Computed values

hexagonal rhenium diboride was studied in DFT-PBEsol, where its volume equals 9 Å³/atom. In the lab, it shows a volume of 9.08 Å³/atom (diffraction).

Within PET-OMAD-S (machine-learned potential), SnNiAs2 in R3m is found to have a volume of 22 Å³/atom.

Within DFT-PBEsol, Si7C3 in Imm2 (pressure: 4 GPa) is found to have a volume of 14 Å³/atom.

Within DFT-PBEsol, ordered Hf0.25Ti0.75Si in Pm (+1% biaxial strain parallel to (001)) is found to have a volume of 15 Å³/atom.

Within DFT-PBEsol, LiBTe2 in R3m is found to have a volume of 23 Å³/atom.

α-gallium phosphate in P3121 (+3.6% biaxial strain parallel to (0001)) was studied in DFT (LDA), where its volume equals 13 Å³/atom. Experimentally, unstrained GaPO4 (P3121) has a volume of 12.60 Å³/atom (173 K, diffraction).

trigonal selenium in P3221 (-1.6% biaxial strain parallel to (10-10)) was studied in PBE+D3(BJ), where its volume equals 24 Å³/atom. Experiment gives unstrained Se (P3121) a volume of 27.26 Å³/atom (diffraction).

Within DFT-PBEsol, BiAuCs2Br6 in P4/mmm (pressure: 4 GPa) is found to have a volume of 32 Å³/atom.

ordered Cd0.5Hg0.5Te in P3m1 (uniaxially strained by -2% along [11-20]) was studied in PET-OMAD-S (machine-learned potential), where its volume equals 34 Å³/atom.

Ba2YCu3O8 in P4/mmm was studied in DFT-PBEsol, where its volume equals 12 Å³/atom.

Within WC, Sb4P3I3 in Pm (pressure: 2 GPa) is found to have a volume of 28 Å³/atom.

Within DFT-PBE, TiHf2O6 in Immm is found to have a volume of 10 Å³/atom.

Within rev-vdW-DF2, Bi2S3 in R-3m (+1.5% biaxial strain in the (0001) plane) is found to have a volume of 26 Å³/atom. Measurements on unstrained Bi2S3 (Pnma) find a volume of 25.35 Å³/atom (diffraction).

As2Se3 in C2/m (+1.5% biaxial strain in the (100) plane) was studied in PBE+D3(BJ), where its volume equals 23 Å³/atom. In experiments on unstrained As2Se3 (C2/m), the volume is 23.13 Å³/atom (diffraction).

Within DFT (LDA), PbK4Te3 in I4/mcm is found to have a volume of 33 Å³/atom.

Ta2ScYO8 in I-4 was studied in MACE-MPA-0 (machine-learned potential), where its volume equals 12 Å³/atom.

FeRuSc2O6 in Pmm2 was studied in DFT-PBEsol, where its volume equals 12 Å³/atom.

Within PET-OMat-S (machine-learned potential), VTaO5 in I4mm (pressure: 12 GPa) is found to have a volume of 16 Å³/atom. Measurements on VTaO5 (Pnma) at ambient pressure find a volume of 16.19 Å³/atom (diffraction).

Within GFN1-xTB (tight binding), Mo2W2SeS7 in Cm (+1% biaxial strain parallel to (100)) is found to have a volume of 18 Å³/atom.

SrHCl (strontium hydride chloride) in P63/mmc was studied in DFT-PBE, where its volume equals 21 Å³/atom. In experiments on SrHCl (P4/nmm), the volume is 19.55 Å³/atom (diffraction).

Within DFT-PBE, AlGaAg2S4 in Fmm2 is found to have a volume of 22 Å³/atom.

Within DFT-PBE, ordered Sn0.5Ge0.5O2 in Cmmm is found to have a volume of 11 Å³/atom.

AlGa2AsSb2 in P3m1 (+1.5% biaxial strain parallel to (0001)) was studied in DFT (r2SCAN), where its volume equals 28 Å³/atom.

Within DFT (r2SCAN), tausonite (strontium titanate) (-4.5% biaxial strain parallel to (111)) is found to have a volume of 11 Å³/atom. In the lab, unstrained SrTiO3 (Pm-3m) shows a volume of 11.91 Å³/atom (diffraction).